{"formula": "NiOPdSe", "sg": "Cm", "xc": "DFT-LDA", "formation energy per atom [eV/atom]": -0.4}
{"formula": "Ag₂CMg₂O", "sg": "R3m", "xc": "DFT (PBEsol)", "mass density [g/cm³]": 5.449, "mean nearest-neighbor separation [angstrom]": 2.218, "a [angstrom]": 3.209, "c [angstrom]": 29.96, "mean first-shell distance at the Ag site [angstrom]": 2.819}
{"formula": "AlTa₃", "sg": "R3̄m", "xc": "optB88-vdW", "calculated E_gap [eV]": 0.0, "observed": "AlTa3 (phase not stated): band gap = 0 eV (metallic, no gap)"}
{"formula": "HfN₃TiV", "sg": "P3m1", "xc": "DFT (PBEsol)", "electronic DOS in a window of about ±0.4 eV centered on the Fermi energy [states/eV per atom]": 0.508}
{"formula": "AlGeInLa₂Si", "sg": "Imm2", "xc": "DFT (PBEsol)", "electronic DOS in a window of about ±0.2 eV centered on the Fermi energy [states/eV per atom]": 0.274}
{"formula": "K2CO3", "sg": "P63/mmc", "case": "-3% uniaxial strain along [0001]", "xc": "HSE06@PBE", "calculated E_gap [eV]": 5.2}
{"formula": "NbP₂Ta", "sg": "Pmm2", "xc": "r2SCAN+rVV10", "electronic DOS in a window of about ±0.2 eV centered on the Fermi energy [states/eV per atom]": 0.164}
{"formula": "HfO₈TiZr₂", "sg": "Pm", "case": "(100) biaxial strain, ε = -0.75%", "xc": "PET-OMat-S+D3(BJ) (machine-learned potential)", "volume [Å^3/atom]": 11}
{"formula": "AlGaO₆Sc₂", "sg": "Cm", "xc": "SevenNet-l3i5 (machine-learned potential)", "volume [Å^3/atom]": 11}
{"formula": "MoO₅Zr", "sg": "I4mm", "case": "P = 12 GPa", "xc": "DFT (PBEsol)", "mass density [g/cm³]": 4.263, "mean nearest-neighbor separation [angstrom]": 1.813, "shortest O–neighbor distance in the first coordination shell [angstrom]": 1.693, "maximum distance from O to its first-shell neighbors [angstrom]": 1.986, "volumetric strain [%]": -22.31}
{"formula": "Si₇Sn", "sg": "P3m1", "case": "(0001) biaxial strain, ε = -2%", "xc": "DFT (PBEsol)", "calculated E_gap [eV]": 0.0}
{"formula": "C₂HfTi", "sg": "P4/mmm", "xc": "DFT-LDA", "volume [Å^3/atom]": 11}
{"formula": "Cd₂Ga₃InO₈", "sg": "R3̄m", "case": "(0001) biaxial strain, ε = -1.2%", "xc": "DFT (PBEsol)", "strain along the (0001) plane normal [%]": 0.901}
{"formula": "GeN₈Si₅", "sg": "R3̄m", "case": "(0001) in-plane biaxial strain of +1.5%, no out-of-plane cell relaxation", "xc": "DFT (PBEsol)", "remark": "without LO-TO splitting", "highest optical phonon frequency at Γ [cm-1]": 887}
{"formula": "CdZn4O5", "sg": "I-4m2", "xc": "LAK", "calculated E_gap [eV]": 0.9}
{"formula": "InO₄P", "sg": "Pnma", "case": "uniaxial strain ∥ [010]: +1.2%", "xc": "r2SCAN meta-GGA", "a [angstrom]": 8.896, "b [angstrom]": 7.010, "c [angstrom]": 4.814, "mass density [g/cm³]": 4.641, "mean nearest-neighbor separation [angstrom]": 1.621, "shortest In–neighbor distance in the first coordination shell [angstrom]": 2.059, "observed": "unstrained InO4P (orthorhombic, Cmcm): density = 4.9 g/cm³ (298 K)"}
{"formula": "O₈SiSnV₂", "sg": "Imm2", "case": "keeping the SnSiGe₂O₈ lattice", "xc": "DFT (PBEsol)", "mean nearest-neighbor separation [angstrom]": 1.834, "⟨d⟩ from the V site to its 6 NNs [angstrom]": 1.921}
{"formula": "CoGdSn₄", "sg": "Pmma", "xc": "PBE+U", "a [angstrom]": 9.592, "b [angstrom]": 4.108, "c [angstrom]": 7.386}
{"formula": "Li2ZrF6", "sg": "P-31m", "case": "-0.5% biaxial strain in the (0001) plane", "xc": "RPBE", "remark": "doubtful", "orientationally averaged effective hole mass (harmonic average) [m_e]": 4.217}
{"formula": "NiS₃Sb", "sg": "C2/m", "case": "P = 1.5 GPa", "xc": "rVV10", "electronic DOS in a window of about ±0.2 eV centered on the Fermi energy [states/eV per atom]": 0.473}
{"formula": "inverse perovskite H₃LiSr", "sg": "Pm3̄m", "xc": "LAK", "VRH shear modulus G [GPa]": 48.81, "polycrystalline Young's modulus (Hill) [GPa]": 107.8, "elastic stiffness constant C11 [GPa]": 112.0, "elastic stiffness constant C12 [GPa]": 12.17, "elastic stiffness constant C44 [GPa]": 48.09}
{"formula": "HgS₂Se₂Zn₃", "sg": "Cm", "case": "uniaxial strain ∥ [100]: -1.5%", "xc": "r2SCAN meta-GGA", "maximum distance from Hg to its first-shell neighbors [angstrom]": 2.634, "⟨ε_⊥⟩ [%]": 0.441}
{"formula": "WZ InP", "case": "uniaxial strain ∥ [11̄00]: -1.6%", "xc": "DFT (PBEsol)", "remark": "without LO-TO splitting", "highest optical phonon frequency at Γ [cm-1]": 328, "observed": "InP (F-43m): highest zone-centre phonon = 304 cm⁻¹ (at room temperature, by Raman scattering, on a single crystal)"}
{"formula": "antifluorite Li₂Se", "sg": "Fm3̄m", "xc": "rSCAN", "volume [Å^3/atom]": 18, "observed": "volume = 18.05 Å³/atom (diffraction)"}
{"formula": "Al2PAs", "sg": "P3m1", "xc": "revTPSS", "calculated lowest direct bandgap [eV]": 2.149}
{"formula": "AsCuPtS₂", "sg": "Cmc2₁", "case": "+2.4% uniaxial deformation along [010], cell otherwise fixed", "xc": "optB88-vdW", "remark": "doubtful", "electronic DOS in a window of about ±0.2 eV centered on the Fermi energy [states/eV per atom]": 0.107}
{"formula": "MoSe2", "case": "sheet, on the lattice of MoS2", "xc": "DFT (PBEsol)", "softest optical mode frequency at q = 0 (negative if unstable) [cm-1]": 170.3}
{"formula": "Ba₂O₆TiZr", "sg": "P4/mmm", "case": "(001) biaxial strain, ε = +3%", "xc": "PET-OMAD-S+D3(BJ) (machine-learned potential)", "volume [Å^3/atom]": 14}
{"formula": "WMoO6", "sg": "P21/m", "case": "-1% uniaxial strain along [001]", "xc": "rev-vdW-DF2", "orientationally averaged effective hole mass (harmonic average) [m_e]": 1.769, "energy relative to the unstrained structure [meV atom⁻¹]": 0.273, "σ_uniaxial (tensile > 0) [GPa]": -0.247}
{"formula": "BiPb", "sg": "C2/m", "case": "uniaxial strain ∥ [100]: +1%", "xc": "DFT (PBEsol)", "electronic DOS in a window of about ±0.2 eV centered on the Fermi energy [states/eV per atom]": 0.536}
{"formula": "α-GeTe", "sg": "R3m", "xc": "AM05", "remark": "without LO-TO splitting", "highest optical phonon frequency at Γ [cm-1]": 128, "observed": "highest zone-centre phonon = 127 cm⁻¹ (rhombohedral ferroelectric, Raman scattering)"}
{"formula": "HfS₂Se₂V", "sg": "P3̄m1", "xc": "revTPSS", "net magnetic moment μ [Bohr magnetons per atom]": 0.2}